With r2SCAN, we obtain for AlGaO3 in Pnma, No. 62 a mean electron mass of 0.31 m_e.

With PBE, we obtain for KYTi2O6 in P4/mmm, No. 123 (under 3 GPa) a volume of 11.6 Å³/atom.

With HSE06, we obtain for BiSbTe3 in R3m, No. 160 a theoretical smallest direct gap of 0.324 eV.

With PBEsol, we obtain for V4P2O in P-6m2, No. 187 a lattice constant a of 3.513 Å, a lattice constant c of 8.392 Å, a density of 5.215 g/cm³ and a mean distance to the nearest neighbour of 2.092 Å.

With PBE+D3(BJ), we obtain for Sb2S3 in R-3m, No. 166 a lowest optical phonon at the zone centre (negative if imaginary) of 56.34 cm⁻¹.

With PBEsol, we obtain for Co2PdNiGe4 in Pm, No. 6 ([010] axis strained uniaxially by +2%) a volume of 13.7 Å³/atom.

Calculations on MnCoAs6P2 in P-31c with PBE yield a volume of 16.6 Å³/atom.

With PET-MAD-S 1.6 (machine-learned potential), we obtain for W2CrO9 in Cmmm a lowest optical phonon at the zone centre (negative if imaginary) of -684.6 cm⁻¹.

With PBE, we obtain for RbAgGeF6 in P3m1, No. 156 a volume of 17.1 Å³/atom.

When unstrained Lu2Si2O7 (C2/m) is measured, the volume is 12.51 Å³/atom (293 K, diffraction). Calculations on Lu2Si2O7 in Fd-3m, No. 227 ([110] axis strained uniaxially by +0.5%) with MACE-MPA-0 (machine-learned potential) yield a volume of 9.9 Å³/atom.

With LDA, we obtain for NbTi3Si2Ge2 in Pm, No. 6 ((001) in-plane biaxial strain of +3%) (remark: doubtful: it includes the strain energy of another functional's geometry) an energy relative to the unstrained cell of 32.87 meV/atom.

With MACE-MPA-0 (machine-learned potential), we obtain for Ga2AlPAs2 in P3m1, No. 156 ([0001] axis strained uniaxially by +1.2%) an energy relative to the unstrained cell of 1.243 meV/atom and a uniaxial stress, positive in tension of 1.467 GPa.

With PBE+D3(BJ), we obtain for tetragonal BiOBr in P4/nmm (+2.4% biaxial strain in the (001) plane, other dimensions held) a hole mass (harmonic mean over directions) of 1.280 m_e, an energy relative to the unstrained cell of 11.74 meV/atom and a mean in-plane stress, positive in tension of 3.714 GPa.

With vdW-DF-C09, we obtain for ScNbC2 in R-3m, No. 166 ((0001) in-plane biaxial strain of +1%) (remark: doubtful: it includes the strain energy of another functional's geometry) an energy relative to the unstrained cell of 8.115 meV/atom.

Calculations on ZnSiO3 in R32, No. 155 ([0001] axis strained uniaxially by -3%) with PBE yield a theoretical smallest direct gap of 3.811 eV.

With r2SCAN+rVV10, we obtain for CdHg4Se5 in I-4m2 a volume of 29.1 Å³/atom.